Calculated properties

Nb2TiC3 (Immm) / HSE / volume 10.7 Å³/atom
ZnPb2HgS4 (P-42m) / r²SCAN / volume 28.4 Å³/atom
Y2AsN (P4/mmm) / HSE / volume 19.8 Å³/atom
Zr6ZnAg (Pm-3) / GGA-PBEsol / volume 20.2 Å³/atom
V2MoRu (Fm-3m) / rSCAN / volume 13.7 Å³/atom
NiAuSn4 (P4/mmm) / MS-B86bl / volume 22.5 Å³/atom
VRh2Ni (P4/mmm) / AM05 / volume 12.4 Å³/atom
moganite (silicon dioxide) / rigid-ion Morse (force field) (remark: doubtful) / volume 12.1 Å³/atom; vs expt.: volume 12.67 Å³/atom (298 K, diffraction)